{"compound": "LaMn7O12 (lanthanum manganese oxide)", "space_group": "Im-3, no. 204", "method": "r2SCAN meta-GGA", "net magnetic moment μ [μ_B/atom]": 1.40, "experiment": "LaMn7O12 (C2/m): net moment = 0.2 μB/atom (a remanent moment, at a low temperature, by magnetisation measurements, on a polycrystal)"}